Calculated properties

## tetragonal Ga2InPAs2 (I-4m2), (100) facet, t_film = 8.1 Å
r²SCAN+D3(BJ) results
electron affinity: 4.0 eV

## tetragonal chromium silicide (CrSi2) (I4/mmm)
PBEsol results
remark: doubtful
DOS within ~0.2 eV of EF: 0.104 states/eV per atom

## monoclinic intermetallic FeCo4 (C2/m), (001) facet, t_film = 10.5 Å
PBEsol results
DOS within ~0.2 eV of EF: 1.065 states/eV per atom
spin polarisation in the vicinity of the Fermi level: -65.43 %
largest local magnetic moment (spin contribution): 2.434 μ_B

## orthorhombic scandium indium nitride (ScInN2) (Pmmn)
GW (G₀W₀@PBE) results
theoretical E_gap: 2.6 eV

## hexagonal GeO2
PBE results
volume: 14 Å³/atom
observed: volume = 13.54 Å³/atom (298 K, diffraction)

## cubic hafnium indium nitride (Hf3InN4) (Pm-3m)
LDA results
DOS within ~0.4 eV of EF: 0.291 states/eV per atom

## hexagonal magnesium zinc sulfide (Mg3ZnS4) (P-6m2), (11-20) facet, t_film = 10.6 Å
PBEsol results
theoretical E_gap: 2.1 eV

## cubic intermetallic ScGa (Pm-3m)
PBE results
volume: 19 Å³/atom
observed: ScGa (Cmcm): volume = 19.98 Å³/atom (diffraction)

## monoclinic lead tin sulfide (Pb2SnS3) (P2_1/m), (010) facet, t_film = 8.4 Å
HSE06@PBE results
IP: 5.1 eV

## platinum antimonide (PtSb), (10-10) thin film, with a thickness of about 11 Å
r2SCAN results
E_vac − EF: 4.6 eV

## monoclinic scandium indium copper oxide (ScIn2Cu3O6) (C2/m)
PBEsol results
remark: doubtful
low-frequency dielectric constant: 11

## NiCuAl2 (P4/mmm), (110) surface, 6.2 Å film
PBE results
surface energy γ: 1.3 J m-2

## rhombohedral thallium bismuth telluride (TlBiTe2) (R-3m), (10-10) facet, t_film = 5.3 Å
PBE results
remark: doubtful: the gap is so narrow that the bands may be crossed or inverted
theoretical E_gap: 0.1 eV

## orthorhombic Na4Mg2SeS3 (Fmm2)
PBEsol results
ε∞ (isotropic average): 3.609
long-wavelength index of refraction (isotropic average): 1.900

## tetragonal molybdenum boride (Mo3B2) (P4/mbm), neutral molybdenum vacancy defect (6-fold site), periodic cell with 30 atoms
PBE results
DOS within ~0.4 eV of EF: 0.515 states/eV per atom

## monoclinic tantalum niobium phosphide (TaNbP2) (Pc)
r2SCAN results
bulk modulus: 205 GPa